## SnAu₂Sb (P4/mmm, #123), -1.6% uniaxial deformation along [110]
PET-MAD-S 1.6 (machine-learned potential) results
E(ε) − E(0): 2.339 meV atom⁻¹
σ (uniaxial, tension positive): -2.010 GPa

## ScYC₃N₆ (Cm, #8)
r²SCAN results
V/N: 11.9 Å^3/atom

## C₅H₅N₃O (P1̄, #2), under 6 GPa
HSE06+D3(BJ) results
remark: without LO-TO splitting
highest phonon wavenumber at q = 0 (without LO–TO splitting): 3616 cm-1

## C₄H₅N₃O₂ (P1, #1), -1.5% uniaxial deformation along [100]
r2SCAN+D3(BJ) results
electron band mass: 3.15 mₑ

## CrVCaB₆ (Imm2, #44), biaxially strained by -1.6% in the (001) plane
HSE12s results
mean density of states in a window of roughly ±0.2 eV centred on EF: 0.295 states/eV per atom
E(ε) − E(0): 7.179 meV atom⁻¹
⟨σ∥⟩ (tension positive): -8.050 GPa

## Pd₄Pt₂ZrHf (P4/mmm, #123)
GGA-PBEsol results
remark: doubtful: the average over energy may be far from the value at the Fermi level itself, and can even change the other way
mean density of states in a window of roughly ±0.2 eV centred on EF: 0.245 states/eV per atom

## Cu₂Co₂Ti₃ (I4/mmm, #139), under 9 GPa
GGA-PBEsol results
volumetric strain: -4.948 %

## Sn₃O₄ (P2₁/c, #14), +0.75% uniaxial deformation along [001]
AK13 results
harmonic mean of the directional hole effective masses: 2.487 mₑ

## SnSe (P6₃mc, #186)
r2SCAN+rVV10 results
V/N: 28.8 Å^3/atom
lab value: SnSe (Fm-3m): volume = 27.27 Å³/atom (diffraction)

## AlIn₃P₂Sb₂ (P4̄m2, #115)
CAM-B3LYP results
calculated direct band gap: 3.268 eV

## Be₄CsAs₃ (P4/mmm, #123)
r²SCAN results
θD from elastic constants: 362.5 K

## alpha-TeO₂, biaxially strained by +1% in the (001) plane
HSE results
a-axis length: 4.911 angstrom
c-axis lattice parameter: 7.667 angstrom
calculated density: 5.733 g/cm3
mean NN distance: 1.868 angstrom
shortest O–X distance (X in the first shell): 1.868 angstrom
longest O bond length in the first coordination shell: 2.120 angstrom
lab value: unstrained TeO2 (paratellurite, tetragonal, P41212): a = 4.81, c = 7.613 Å; unstrained TeO2 (tetragonal, P41212): density = 5.99 g/cm³ (298 K, X-ray density)